Pb₄C₃Ge (P4̄m2), (001) biaxial strain, ε = +1% | SevenNet-0 (machine-learned potential) (remark: doubtful: it relaxed to a cell whose proportions differ from the given one's by over 8%) | average volume per atom: 22.6 Å3/atom
PdCd₃ (Pm3̄m), uniaxial [001] strain of +3%, laterally clamped | PW91 | near-Fermi-level density of states (DOS, window half-width ≈ 0.2 eV): 0.323 states/eV per atom | average electron speed at the Fermi level: 11.51 10⁵ m/s | energy relative to the unstrained structure: 4.787 meV per atom | uniaxial stress (tension positive): 2.625 GPa
KBiZr2O6 (P4/mmm) | PBE | density: 6.086 g/cm^3 | average nearest-neighbor distance: 2.239 angstrom | a: 4.155 angstrom | c: 8.321 angstrom | average of the 12 shortest interatomic distances from the Bi site: 2.817 angstrom
WMoSe₄ (P6̄m2), +1.6% biaxial (0001) strain at constant perpendicular cell length | LDA | calculated Eg: 0.74 eV; vs measured: Mo0.5W0.5Se2 (monolayer, P63/mmc): optical gap = 1.57 eV (monolayer, 300 K, photoluminescence)
ZnGeN2 (R-3m) | PBEsol | electron band mass: 0.43 m₀
In₄Si₃O₁₂ (I4̄3d) | PBEsol | density: 5.235 g/cm^3 | average nearest-neighbor distance: 1.758 angstrom | a: 9.772 angstrom | average of the 3 shortest interatomic distances from the In site: 2.153 angstrom
V₂S₅ (divanadium pentasulfide) (I4/mmm) | PBEsol | heat of formation: -0.37 eV atom⁻¹
AlB2N3 (Imm2), +1.5% shear strain between [010] and [001] | PBE | energy relative to the unstrained structure: 1.469 meV per atom | τ_shear: 4.256 GPa